[PET-OMat-S (machine-learned potential)] AgIn5S4Se4 [P-42m, no. 111]: mean atomic volume = 29 Å3/atom
[HSE06] InTaO4 [Cmmm, no. 65]: calculated E_gap = 4.1 eV
[PET-OMat-S (machine-learned potential)] WCo8 [I4/mmm, no. 139]: bulk modulus K = 182 GPa
[HSE12s] SrCaBiI [R3m, no. 160]: calculated direct band gap = 1.594 eV
[r2SCAN+D3(BJ)] CdS [C2, no. 5] (remark: doubtful): calculated E_gap = 0.7 eV; vs lab value: CdS (P63mc): band gap 2.53 eV (298 K)
[PBEsol] LiCu3TiS4 [P-43m, no. 215]: hole conductivity effective mass (directional harmonic mean) = 0.714 m₀, G_Hill = 28.09 GPa, isotropic Young's modulus in the Voigt–Reuss–Hill (VRH) scheme = 72.98 GPa, C11 = 110.1 GPa, C12 = 35.63 GPa
[PBEsol] MAX-phase Zr2InN, biaxially strained by -0.75% in the (0001) plane: lowest ω_opt(Γ) (< 0 if imaginary) = 65.65 cm-1
[PBEsol] MoRh2Pt [Cmmm, no. 65]: average DOS within approximately ±0.4 eV of the Fermi level = 1.181 states/eV per atom, maximum phonon frequency at Γ (simulation cell) = 210.1 cm-1
[r²SCAN] B20 CrGe [P213, no. 198] (remark: doubtful): lowest ω_opt(Γ) (< 0 if imaginary) = 119.7 cm-1
[PBEsol] Li2Tl2STeSe2 [P1, no. 1]: enthalpy of formation = -0.6 eV per atom
[PBEsol] MgZn2S2Se [P3m1], +0.5% biaxial strain in the (0001) plane: strain energy per atom = 0.340 meV per atom, mean in-plane stress σ∥ (positive = tensile) = 0.621 GPa
[PBEsol] titanite-type CaGe2O5 [C2/c, no. 15], biaxially strained by +2% in the (001) plane: mean atomic volume = 12 Å3/atom; vs lab value: unstrained CaGe2O5 (P1): volume 11.28 Å³/atom (diffraction)